DFT results

HfNb5 in Cmmm
functional: HSE06
computed band gap: 0.0 eV

CaMnF6 in R-3
functional: PBEsol
remark: doubtful: two programs disagree under PBEsol
volume: 15 Å³ per atom

CsScSe2 in C2/c
functional: evGW@r2SCAN
computed smallest direct gap: 5.081 eV

CsKNa3H5 in Cm
functional: PET-MAD-S 1.6 (machine-learned potential)
volume: 20 Å³ per atom

Li2AuCu3 in P4/mmm, same cell size and shape as Pd2AuCu3
functional: PBEsol
remark: without LO-TO splitting
highest zone-center phonon frequency: 396 cm⁻¹

InGa5As6 in P3m1
functional: r2SCAN
mean electron effective mass: 0.04 electron masses

YAu2Ge2 in I4/mmm
functional: PET-OMat-S (machine-learned potential)
volume: 20 Å³ per atom

LiO in C2/m, -3.6% strain along [010], no Poisson relaxation
functional: r2SCAN
computed band gap: 3.2 eV
experimental value: unstrained LiO (P63/mmc): optical gap 3.0 eV (powder, 295 K, UV/Vis diffuse reflectance)

KLi2Ag2NBr2 in R-3m
functional: PBEsol
volume: 20 Å³ per atom

LaCu2Zn2 in I4/mmm, under biaxial strain of +1% in the (110) plane
functional: r2SCAN+D3(BJ)
density of states within about 0.2 eV of the Fermi level: 0.625 states/eV per atom
energy relative to the unstrained cell: 0.543 meV/atom
mean in-plane stress, positive in tension: 0.428 GPa

Sr2LuBiO6 in Fm-3m
functional: BLYP+D3
formation energy: -2.6 eV per atom

HfCrSi2C4 in P3m1
functional: r2SCAN
lowest optical phonon at the zone centre (negative if imaginary): 56.87 cm⁻¹

LaBiTiAlO6 in R3
functional: r2SCAN
volume: 12 Å³ per atom

Zn2Sn2BiP2As in C2
functional: r2SCAN
shear modulus (Hill average): 33.17 GPa
Young's modulus (Hill average): 83.91 GPa
highest zone-centre vibration of the computed cell: 308.8 cm⁻¹
energy of mixing from Zn2Sn2P3As and Zn2Sn2Bi3As in the C2 structure: 40.73 meV/atom
Poisson's ratio (Hill average): 0.265
longitudinal speed of sound in a polycrystal: 4.253 km/s

KAuF6 in R-3
functional: r2SCAN+D3(BJ)-ATM
computed smallest direct gap: 2.810 eV

GaAl2P3 in C222_1
functional: PBEsol
remark: without LO-TO splitting
highest zone-center phonon frequency: 445 cm⁻¹